DFT results

Crystal, Space group, System, experiment, Method, Bulk modulus B [GPa]
SnC9Si6, #156, -, -, PET-MAD-S 1.6 (machine-learned potential), 167
wurtzite BP, P63mc, -, "BP (cubic zinc-blende, F-43m): bulk modulus = 179 GPa (single crystal, 300 K, single-crystal synchrotron XRD in diamond anvil cell)", PET-OMat-S (machine-learned potential), 157
GeZnSnO4, #51, -, -, MACE-MPA-0 (machine-learned potential), 131
Ru, Fm-3m, -, Ru (P63/mmc): bulk modulus = 320.8 GPa (300 K), vdW-DF2, 236
LaMnAg2, #123, -, -, PET-OMat-S (machine-learned potential), 59
cubic Laves phase CaIr2, -, -, -, PBE, 167
hcp iridium, #194, -, Ir (phase not stated): bulk modulus = 355 GPa (measurement temperature between 1 and 300 K), PBEsol, 388
TaSi3C2Ge2, #156, -, -, PET-MAD-S 1.6 (machine-learned potential), 144
Ba2ScTaO6, #123, -, -, SevenNet-l3i5 (machine-learned potential), 141
La2CF, #166, -, -, SevenNet-l3i5 (machine-learned potential), 74
HfWGeSiO8, #2, -, -, PET-MAD-S 1.6 (machine-learned potential), 263
Ga5N4As, #160, -, -, GFN1-xTB (tight binding), 81
Ga3As2Sb, #6, -, -, MACE-MPA-0+D3(BJ) (machine-learned potential), 62
Li2TlPb, #225, -, -, r²SCAN, 33
cubic titanium monoboride, #225, on the lattice of TiC, -, MACE-MPA-0 (machine-learned potential), 346
PbSi3C4, Cm, -, -, PET-MAD-S 1.6 (machine-learned potential), 177
MgZnCl4, #115, -, -, PET-MAD-S 1.6+D3(BJ) (machine-learned potential), 19
cubic aluminum nitride, #216, -, "AlN (wurtzite, P63mc): bulk modulus = 207.9 GPa", PBEsol, 202
LaAgGa3, #119, -, -, PET-MAD-S 1.6 (machine-learned potential), 76
cubic lanthanum oxyfluoride, #216, -, -, PBE, 119
ScAlN2, #123, at 6 GPa, -, PBE, 238
Al3Te2S, #164, -, -, SevenNet-l3i5 (machine-learned potential), 56
In5GaP2As4, Cm, -, -, PET-OMAD-S+D3(BJ) (machine-learned potential), 63
Hg2Zn3S4Se, #160, -, -, Stillinger-Weber (force field), 80
Cu2SSe, #166, -, -, PET-OMat-S (machine-learned potential), 96
ZrVSi4, #13, -, -, SevenNet-0 (machine-learned potential), 152
HfTi2VO8, #47, -, -, MACE-MPA-0 (machine-learned potential), 207
2H-SiGe, -, -, -, GFN1-xTB (tight binding), 76
chalcopyrite copper indium telluride, -, -, bulk modulus = 45.4 GPa (chalcopyrite), PBEsol, 50
niobium mononitride (NbN), #225, on the lattice of HfN, unstrained NbN (Fm-3m): bulk modulus = 348 GPa, PBE, 216
α-tungsten, -, -, "bulk modulus = 323.2 GPa (298 K, isothermal)", GFN1-xTB (tight binding), 284
Fe2CoPdNi4, #12, -, -, MACE-MPA-0 (machine-learned potential), 195